First-principles data

- rhombohedral MnP₂FeO₆ (space group R3), under biaxial strain of -0.5% in the (0001) plane: MACE-MPA-0 (machine-learned potential) (remark: doubtful: it relaxed to a cell whose proportions differ from the given one's by over 8%) strain energy per atom 0.231 meV atom⁻¹, average in-plane stress (σxx + σyy)/2 (tensile > 0) -0.380 GPa
- 19H-SiC (space group P3m1), under biaxial strain of +1% in the (101̄0) plane: r2SCAN meta-GGA strain energy per atom 3.593 meV atom⁻¹, average in-plane stress (σxx + σyy)/2 (tensile > 0) 5.582 GPa
- tetragonal B₂AsSb (space group P4̄m2): HSE06@PBE theoretical bandgap 1.4 eV
- rhombohedral NaNbS₃ (space group R3c): HSE06 hybrid DFT theoretical bandgap 1.4 eV
- HfSnS4 (space group P-3m1): PBE0 theoretical bandgap 2.5 eV
- CuAu-ordered GaAlN₂: r2SCAN meta-GGA ΔHf -1.1 eV atom⁻¹
- tetragonal LiLaRu₂O₆ (space group P4/mmm): DFT (PBE) magnetization M 0.1 Bohr magnetons per atom
- corundum-type Ti2O3 (space group R-3c), +1% uniaxial strain along [11-20], other dimensions held: DFT (PBE) strain energy per atom 0.971 meV atom⁻¹, applied uniaxial stress (σ > 0 for tension) 3.249 GPa
- cubic Al₄AsP₃ (space group P4̄3m): DFT-LDA volume 21 Å³/atom
- hexagonal LaNiSnH₂ (space group P6₃/mmc), under uniaxial strain of -1.5% in the [0001] direction: DFT (PBE) density of states within about 0.2 eV of the Fermi energy 0.369 states/eV per atom, strain energy per atom 0.852 meV atom⁻¹, applied uniaxial stress (σ > 0 for tension) -1.409 GPa
- orthorhombic Fe₄Ni₃ (space group Immm): SevenNet-l3i5 (machine-learned potential) volume 11 Å³/atom
- trigonal Mg₃ZnO₄ (space group P3m1): DFT (PBEsol) theoretical bandgap 2.0 eV
- hexagonal W₄Mo₃N₇ (space group P6̄m2), P6̄m2 ordering, 14% unlike pairs: DFT (PBEsol) density of states within about 0.4 eV of the Fermi energy 0.519 states/eV per atom, configurational energy relative to the ordered P6̄m2 structure containing 21% unlike pairs 3.819 meV atom⁻¹
- cubic KBaZrNbO₆ (space group F4̄3m): r2SCAN meta-GGA (remark: doubtful) hole eff. mass (directional harmonic avg.) 1.427 m₀
- cubic VTiSi (space group F4̄3m): DFT (PBEsol) density of states within about 0.2 eV of the Fermi energy 1.089 states/eV per atom, Fermi-surface average of vF 3.219 10⁵ m/s, degree of spin polarisation around EF -29.84 %, max. atomic spin moment ms 2.207 μB
- hexagonal Lu₂GaScO₆ (space group P6̄m2), under uniaxial strain of +3% in the [11̄00] direction: vdW-DF2 theoretical direct gap Eg,dir 2.933 eV
- trigonal Al₃B₅As₈ (space group P3m1): SevenNet-0 (machine-learned potential) (remark: doubtful: it includes the strain energy of another functional's geometry) ΔHf 0.1 eV atom⁻¹
- Pb2BiTaO6 (space group R-3), +2% uniaxial strain along [11-20], other dimensions held: DFT (PBE) nearest-neighbor distance averaged over all atoms 2.170 angstrom, shortest O–neighbor distance in the first coordination shell 2.014 angstrom, distance from oxygen to the furthest atom in its first coordination sphere 2.027 angstrom
- rock-salt YSb (space group Fm-3m), at 6 GPa: DFT (PBE) density of states within about 0.2 eV of the Fermi energy 0.144 states/eV per atom
- cadmoindite (CdIn₂S₄): DFT (PBEsol) (remark: doubtful) average electronic part of the relative permittivity 7.323, orientationally averaged refractive index in the long-wavelength limit 2.706 [experiment: electronic permittivity = 6.5, refractive index = 2.55]
- orthorhombic Hf₃ZrO₈ (space group Pmm2): DFT (PBE) electron effective mass 1.02 m₀
- rhombohedral ScLaBiFeO₆ (space group R3), ε = +1.5% along [0001], all other strain components zero: DFT (PBEsol) (remark: not the ground state) magnetization M 0.5 Bohr magnetons per atom
- tetragonal NiRu (space group P4/mmm): DFT (PBEsol) volume 12 Å³/atom
- tetragonal Ba₂AlTaO₆ (space group P4/mmm): DFT (PBE) (remark: doubtful) hole eff. mass (directional harmonic avg.) 1.382 m₀
- orthorhombic ScPb₂TaO₆ (space group Amm2), under uniaxial strain of +1% in the [001] direction: DFT (PBEsol) (remark: without LO-TO splitting) ω_max(Γ) 744 cm-1 [experiment: unstrained ScPb2TaO6 (Fm-3m): highest zone-centre phonon = 823 cm⁻¹ (single crystal, Raman scattering)]
- monoclinic Cd₄SSe₂Te (space group Cm): PET-OMAD-S (machine-learned potential) Hill shear modulus 14.78 GPa, Young's modulus (Voigt–Reuss–Hill average) 40.34 GPa, isotropic Poisson ratio (VRH) 0.365, polycrystalline P-wave velocity 3.533 km s⁻¹, polycrystalline transverse sound velocity 1.630 km s⁻¹, Debye temperature ΘD from the average sound velocity 178.7 K
- orthorhombic Pb₂NbSnO₆ (space group Pmm2): MACE-MPA-0 (machine-learned potential) volume 16 Å³/atom
- trigonal MgZn₂O₃ (space group P3m1), under uniaxial strain of -1% in the [11̄00] direction: HSE06@PBE theoretical bandgap 3.1 eV [experiment: MgZn2O3 (alloy, P63mc): band gap = 3.99 eV (film, optical transmission)]
- monoclinic HfZrI₄Cl₄ (space group P2), cell parameters taken from HfZrBr₄Cl₄: PBE0 theoretical direct gap Eg,dir 3.088 eV
- trigonal Ge₂InGaTe₅ (space group P3m1), P = 3 GPa: DFT-LDA total DOS at the Fermi energy 0.376 states/eV per atom
- tetragonal CsPbI₃ (space group I4/mcm): HSE06@PBE theoretical direct gap Eg,dir 2.049 eV
- tetragonal PbSnO₂Se (space group I4mm): r2SCAN meta-GGA density of states within about 0.2 eV of the Fermi energy 0.376 states/eV per atom